Calculated properties

Crystal & Symmetry & Case & Functional & Remark & Result & experiment \\
\hline
ordered RaHf0.5Ti0.5O3 & Fm-3m & - & HSE06 hybrid DFT & - & theoretical E_g 3.97 eV & - \\
LiNbGa2 & P4/mmm & - & r2SCAN meta-GGA & - & shear modulus G 78 GPa; E-modulus 190 GPa & - \\
ordered K0.5Li0.5ZnAs & P-3m1 & (0001) slab & r2SCAN+rVV10 & may be polar & specific surface energy 0.84 J/m² & - \\
AgAu4I3Br2 & C2221 & - & HSEsol, of the electrons alone, at long wavelengths & - & index of refraction (n) 2.229; linear birefringence 0.123 & - \\
Re4PS8Br2 & P-1 & (001) slab & r2SCAN+rVV10 & - & ionization potential 6.05 eV & - \\
ScTaO4 & Cmmm & - & r2SCAN meta-GGA & - & shear modulus G 102 GPa; E-modulus 263 GPa & - \\
AgCuB2Se4 & I-4 & temperature: 900, carriers: electrons, doping: 19 & r2SCAN meta-GGA & - & AMSET n-type PF_best/PF_worst at 900 K and the optimal doping for the best axis 1.1; maximum n-type thermoelectric figure of merit at 900 K for an assumed κ_L 1.49; electron deformation potential 3.6 eV; electronic relative permittivity ε_el provided to AMSET 8.5; AMSET input static dielectric constant ε_0 10.2; effective polar optical phonon energy ħω_po 32 meV & - \\
SrCu2Al & P63/mmc & (10-13) slab & GGA-PBEsol & - & electron work function 3.35 eV & - \\
Mg2PdAgGeSb & Pmm2 & - & r2SCAN+rVV10 & - & width of the transparency window above the lowest plasmon 0.00 eV; width of the photon-energy range with indefinite permittivity 0.00 eV; chroma C* 47; CIE 1976 lightness (L*) 55; CIELAB red–green component 45; b* -16 & - \\
CaLa2Ga4As4O2 & P-3m1 & - & HSE06 hybrid DFT & - & ΔH_f -1.50 eV per atom & - \\
ScAs & P63/mmc & (10-10) slab & r2SCAN meta-GGA & - & electron work function 4.03 eV & - \\
NbOCl & R3m & - & r2SCAN+rVV10 & - & bulk modulus 78 GPa & - \\
Sn3O4 & P21/c & gap: HSE06, wavelength: 193, period: 100, width: 30, height: 150 & Meep, on r2SCAN with the gap of HSE06 & - & extinction ratio of the wire-grid polariser at a wavelength of 193 nm 19.9 dB; transmission of the wire grid at 193 nm 29 % & - \\
SiO2 & R32 & - & GGA-PBEsol & - & volume per atom 16.1 Å³ per atom & SiO2 (P3121): volume 12.56 Å³/atom (diffraction) \\
Hf(TeO3)2 & P21/c & - & G0W0 with spin-orbit coupling & - & theoretical E_g 5.21 eV & - \\
Fe2Pd & I4/mmm & (105) surface & r2SCAN meta-GGA & - & electron work function 4.36 eV & - \\